Calculated properties

* Cs3AgMoWO8 (P3m1): PET-OMat-S (machine-learned potential) (remark: without LO-TO splitting) highest optical phonon frequency at Γ 873 cm-1
* GeSi$_{7}$ (Pmm2): rSCAN mean atomic volume 20.4 Å³/atom
* lithium thioindate (I4$_{1}$/amd): SevenNet-l3i5 (machine-learned potential) (remark: without LO-TO splitting) highest optical phonon frequency at Γ 284 cm-1 [measured: LiInS2 (Pna21): highest zone-centre phonon 400 cm⁻¹ (at room temperature, by infrared reflectivity, on a single crystal)]
* Cu$_{2}$CdTiS$_{2}$Se$_{2}$ (Fmm2): r2SCAN+rVV10 conduction-band effective mass 0.85 m_0